Calculated properties

## Zn2CdHgS3Se [Pm], -1.2% biaxial strain in the (001) plane
HSE06 hybrid DFT results
a-axis lattice constant: 6.568 Å
b lattice parameter: 3.964 Å
c-axis lattice parameter: 7.122 Å
density: 5.543 g/cm^3
average distance from each atom to its closest neighbor: 2.413 Å
minimum distance from Cd to its nearest neighbors: 2.538 Å

## BaHBrCl [Pm], -1% biaxial strain in the (001) plane
r2SCAN meta-GGA results
a-axis lattice constant: 5.276 Å
b lattice parameter: 5.325 Å
c-axis lattice parameter: 7.658 Å
density: 3.916 g/cm^3
average distance from each atom to its closest neighbor: 2.501 Å
minimum distance from Ba to its nearest neighbors: 3.239 Å

## Mg2Cd2S3Se [Pmm2, no. 25]
HSE06 hybrid DFT results
a-axis lattice constant: 4.137 Å
b lattice parameter: 4.145 Å
c-axis lattice parameter: 11.61 Å
density: 3.741 g/cm^3
average distance from each atom to its closest neighbor: 2.497 Å

## Li3Bi [Immm]
DFT (PBEsol) results
a-axis lattice constant: 4.701 Å
b lattice parameter: 4.703 Å
c-axis lattice parameter: 6.636 Å
density: 5.202 g/cm^3
average distance from each atom to its closest neighbor: 2.877 Å
Bi–neighbour distance averaged over the 8 closest atoms: 2.877 Å
experiment: Li3Bi (Fm-3m): density 5.06 g/cm³

## AlMn [P4/mmm, no. 123]
DFT (PBEsol) results
a-axis lattice constant: 2.949 Å
c-axis lattice parameter: 2.844 Å
density: 5.501 g/cm^3
average distance from each atom to its closest neighbor: 2.524 Å
minimum distance from Al to its nearest neighbors: 2.524 Å
longest Al–neighbour distance in the first coordination sphere: 2.524 Å
experiment: a = 2.773, c = 3.608 Å (powder, synchrotron X-ray diffraction); AlMn (τ (L1_0), P4/mmm): density 5.2 g/cm³

## ZrSn2S3Se3 [P3m1], +1% biaxial strain in the (0001) plane
r2SCAN+D3(BJ) results
a-axis lattice constant: 3.782 Å
c-axis lattice parameter: 18.08 Å
density: 4.906 g/cm^3
average distance from each atom to its closest neighbor: 2.641 Å
minimum distance from Se to its nearest neighbors: 2.694 Å
longest Se–neighbour distance in the first coordination sphere: 2.699 Å

## InGaAl2Sb4 [I-4]
r2SCAN meta-GGA results
a-axis lattice constant: 6.257 Å
c-axis lattice parameter: 12.52 Å
density: 4.917 g/cm^3
average distance from each atom to its closest neighbor: 2.690 Å

## InSc2YN4 [Pmm2, no. 25], -1% isotropic strain within the (010) plane
r2SCAN meta-GGA results
a-axis lattice constant: 3.258 Å
b lattice parameter: 4.693 Å
c-axis lattice parameter: 6.505 Å
density: 5.838 g/cm^3
average distance from each atom to its closest neighbor: 2.264 Å
minimum distance from Sc to its nearest neighbors: 2.226 Å

## MgCa2N2 [C2/m, no. 12], +0.5% isotropic strain within the (001) plane
HSE06 hybrid DFT results
a-axis lattice constant: 11.54 Å
b lattice parameter: 4.839 Å
c-axis lattice parameter: 7.386 Å
density: 2.497 g/cm^3
average distance from each atom to its closest neighbor: 2.166 Å
minimum distance from Ca to its nearest neighbors: 2.331 Å

## beta-cristobalite-type GeO2 [I-42d], +1.2% uniaxial strain along [001]
HSE06 hybrid DFT results
a-axis lattice constant: 5.093 Å
c-axis lattice parameter: 7.678 Å
density: 3.489 g/cm^3
average distance from each atom to its closest neighbor: 1.738 Å
minimum distance from O to its nearest neighbors: 1.738 Å
longest O–neighbour distance in the first coordination sphere: 1.738 Å
experiment: unstrained GeO2 (rutile, P42/mnm): density 6.277 g/cm³

## CsHS [R3m, no. 160]
r2SCAN meta-GGA results
a-axis lattice constant: 5.530 Å
c-axis lattice parameter: 10.57 Å
density: 2.952 g/cm^3
average distance from each atom to its closest neighbor: 1.970 Å
Cs–neighbour distance averaged over the 3 closest atoms: 3.222 Å

## GaInAlBAs4 [Pm, no. 6], pressure: 3 GPa
HSE06 hybrid DFT results
a-axis lattice constant: 5.605 Å
b lattice parameter: 3.836 Å
c-axis lattice parameter: 7.738 Å
density: 5.209 g/cm^3
average distance from each atom to its closest neighbor: 2.276 Å
minimum distance from Ga to its nearest neighbors: 2.406 Å

## TaPd2 [Immm], -1.5% biaxial strain in the (100) plane
r2SCAN meta-GGA results
a-axis lattice constant: 2.935 Å
b lattice parameter: 3.783 Å
c-axis lattice parameter: 8.317 Å
density: 14.16 g/cm^3
average distance from each atom to its closest neighbor: 2.754 Å
minimum distance from Ta to its nearest neighbors: 2.761 Å
experiment: TaPd2 (Immm): a = 2.896, b = 3.79, c = 8.397 Å (diffraction, on the paper's own axes)

## PbBaBO3Br [P3, no. 143], -1.2% isotropic strain within the (0001) plane
r2SCAN meta-GGA results
a-axis lattice constant: 5.055 Å
c-axis lattice parameter: 7.249 Å
density: 5.002 g/cm^3
average distance from each atom to its closest neighbor: 1.963 Å
minimum distance from Ba to its nearest neighbors: 2.568 Å
longest Ba–neighbour distance in the first coordination sphere: 2.568 Å

## FeNaO6Cl [P312, no. 149]
HSE06 hybrid DFT results
a-axis lattice constant: 4.657 Å
c-axis lattice parameter: 5.197 Å
density: 3.576 g/cm^3
average distance from each atom to its closest neighbor: 1.755 Å

## BiKSTe [R3m, no. 160]
HSE06 hybrid DFT results
a-axis lattice constant: 4.323 Å
c-axis lattice parameter: 23.63 Å
density: 5.310 g/cm^3
average distance from each atom to its closest neighbor: 3.023 Å

## PdPtSe4 [C2/m, no. 12], -1.5% isotropic strain within the (100) plane
r2SCAN+D3(BJ) results
a-axis lattice constant: 12.07 Å
b lattice parameter: 3.688 Å
c-axis lattice parameter: 6.387 Å
density: 8.485 g/cm^3
average distance from each atom to its closest neighbor: 2.501 Å
minimum distance from Pt to its nearest neighbors: 2.497 Å

## AgZn2InO4 [I-42m]
r2SCAN meta-GGA results
a-axis lattice constant: 4.758 Å
c-axis lattice parameter: 9.728 Å
density: 6.296 g/cm^3
average distance from each atom to its closest neighbor: 2.033 Å
minimum distance from In to its nearest neighbors: 2.067 Å
longest In–neighbour distance in the first coordination sphere: 2.067 Å

## CuPtS2 [Pmna, no. 53]
r2SCAN meta-GGA results
a-axis lattice constant: 6.089 Å
b lattice parameter: 4.826 Å
c-axis lattice parameter: 4.974 Å
density: 7.333 g/cm^3
average distance from each atom to its closest neighbor: 2.300 Å

## CuAu2Pt3 [P-3m1, no. 164], -1% axial strain in the [1-100] direction
r2SCAN meta-GGA results
a-axis lattice constant: 2.769 Å
c-axis lattice parameter: 13.82 Å
density: 18.75 g/cm^3
average distance from each atom to its closest neighbor: 2.692 Å
minimum distance from Cu to its nearest neighbors: 2.615 Å
longest Cu–neighbour distance in the first coordination sphere: 2.798 Å

## Al3BP3As [Pmm2, no. 25]
r2SCAN meta-GGA results
a-axis lattice constant: 3.710 Å
b lattice parameter: 7.521 Å
c-axis lattice parameter: 5.342 Å
density: 2.892 g/cm^3
average distance from each atom to its closest neighbor: 2.211 Å
minimum distance from As to its nearest neighbors: 2.395 Å

## HfSnPtS6 [P3m1]
r2SCAN+D3(BJ) results
a-axis lattice constant: 3.606 Å
c-axis lattice parameter: 17.04 Å
density: 5.925 g/cm^3
average distance from each atom to its closest neighbor: 2.497 Å

## AlB2 [P6/mmm, no. 191]
r2SCAN meta-GGA results
a-axis lattice constant: 2.995 Å
c-axis lattice parameter: 3.263 Å
density: 3.183 g/cm^3
average distance from each atom to its closest neighbor: 1.945 Å
experiment: a = 3.01, c = 3.26 Å (AlB2 type), density 3.19 g/cm³ (hexagonal, X-ray)

## BeSiP2 [I-42d]
r2SCAN meta-GGA results
a-axis lattice constant: 5.117 Å
c-axis lattice parameter: 10.20 Å
density: 2.463 g/cm^3
average distance from each atom to its closest neighbor: 2.194 Å
P–neighbour distance averaged over the 4 closest atoms: 2.214 Å

## W2OF8 [C2/m], +2.4% biaxial strain in the (001) plane
r2SCAN+rVV10 results
remark: doubtful: two programs disagree under rVV10
a-axis lattice constant: 6.020 Å

## TiZr2N [P6_3/mmc, no. 194]
r2SCAN meta-GGA results
a-axis lattice constant: 3.203 Å
c-axis lattice parameter: 15.13 Å
density: 6.035 g/cm^3
average distance from each atom to its closest neighbor: 2.475 Å

## Sb2Se2Te [Cm, no. 8]
r2SCAN+D3(BJ) results
a-axis lattice constant: 7.124 Å
b lattice parameter: 4.111 Å
c-axis lattice parameter: 10.14 Å
density: 6.087 g/cm^3
average distance from each atom to its closest neighbor: 2.901 Å
Sb–neighbour distance averaged over the 6 closest atoms: 2.940 Å

## AlB2P2As [Imm2, no. 44], pressure: 5 GPa
HSE06 hybrid DFT results
a-axis lattice constant: 3.369 Å
b lattice parameter: 3.392 Å
c-axis lattice parameter: 15.07 Å
density: 3.577 g/cm^3
average distance from each atom to its closest neighbor: 2.053 Å
minimum distance from B to its nearest neighbors: 1.995 Å

## SnSiO4 [I-4]
r2SCAN meta-GGA results
a-axis lattice constant: 5.251 Å
c-axis lattice parameter: 7.781 Å
density: 3.263 g/cm^3
average distance from each atom to its closest neighbor: 1.677 Å
minimum distance from Sn to its nearest neighbors: 1.936 Å
longest Sn–neighbour distance in the first coordination sphere: 1.936 Å

## Sb4Se2S [R-3m, no. 166], pressure: 1.5 GPa
r2SCAN+D3(BJ) results
a-axis lattice constant: 4.060 Å
density: 6.037 g/cm^3
average distance from each atom to its closest neighbor: 2.819 Å
mean distance between the Sb site and its first-shell neighbors: 2.838 Å

## wurtzite SiC, +0.8% isotropic strain within the (11-20) plane
r2SCAN meta-GGA results
a-axis lattice constant: 3.092 Å
c-axis lattice parameter: 5.089 Å
density: 3.177 g/cm^3
average distance from each atom to its closest neighbor: 1.888 Å
minimum distance from Si to its nearest neighbors: 1.888 Å
longest Si–neighbour distance in the first coordination sphere: 1.910 Å
experiment: unstrained SiC (2H wurtzite, P63mc): a = 3.079, c = 5.053 Å (single crystal, X-ray diffraction), density 3.2 g/cm³ (single crystal, X-ray density, X-ray diffraction)

## Al5Ga3Sr2 [P-4m2, no. 115]
r2SCAN meta-GGA results
a-axis lattice constant: 4.416 Å
c-axis lattice parameter: 11.02 Å
density: 4.013 g/cm^3
average distance from each atom to its closest neighbor: 2.760 Å